Computed values

- rhombohedral cadmium titanium oxide, (101̄1) surface plane, 13.0 Å slab: GGA-PBEsol calculated minimum vertical band gap 2.897 eV [measured: CdTiO3 (R-3): band gap = 3.98 eV (film, 125.07 nm, UV-Vis transmission)]
- Ga2SeS (P-6m2): PBE+D3(BJ) atomic volume 23 A^3/atom
- Bi₂Sr₄O (#139): GGA-PBE unit cell dimension a 5.056 angstrom, cell length c 17.66 angstrom, D_calc 5.769 g/cc, mean nearest-neighbour distance 2.905 angstrom, minimum interatomic distance 2.528 angstrom [measured: a = 4.995 Å (single crystal, 298 K, single-crystal X-ray diffraction)]
- β-tin(IV) nitride (#176), neutral point defect Va_N (site 2 of 2), supercell size: 28 atoms, chemical potential limit: N-rich: GGA-PBE formation energy 0.8 eV
- ordered Hf₀.₂₅Zr₀.₅Ti₀.₂₅N (#160): GGA-PBE unit cell dimension a 3.189 angstrom, cell length c 31.11 angstrom
- PbGeSi₁₀ (#1): HSE (remark: doubtful: the result may owe much to the strain of another method's geometry) calculated bandgap energy 0.5 eV
- GaAlN2 (P3m1), neutral Al-on-Ga antisite, 36-atom cell, from the pure elements: vdW-DF (remark: doubtful: it includes the strain energy of another functional's geometry) formation energy -2.4 eV
- CdO (cadmium(II) oxide) (#136), point defect N_O, 1 in every 16 substituted: GGA-PBE unit cell dimension a 6.202 angstrom, cell length c 3.697 angstrom, average of the 4 shortest interatomic distances from the doping site 2.210 angstrom, per-atom volume change ΔV/V_0 -0.222 %
- Al₄CuRu (#97): WC DOS within ~0.4 eV of E_F 0.492 states/eV per atom
- InScYN₃ (#156): GGA-PBEsol (remark: doubtful: it includes the strain energy of another functional's geometry) formation energy per atom -1.2 eV atom⁻¹
- V12FeCoNi2 (Fm-3): GGA-PBEsol atomic volume 12 A^3/atom
- Ca2CrWO8 (I-4m2): GGA-PBE hole effective mass m_h* harmonically averaged over directions 7.001 m_e, G_VRH 26.96 GPa, isotropic Young's modulus in the Voigt–Reuss–Hill (VRH) scheme 71.66 GPa, highest Gamma-point phonon wavenumber of the calculated cell 943.8 1/cm, E_mix (ref. CaCrO₄ and CaWO₄, both I41/amd) 0.601 meV/atom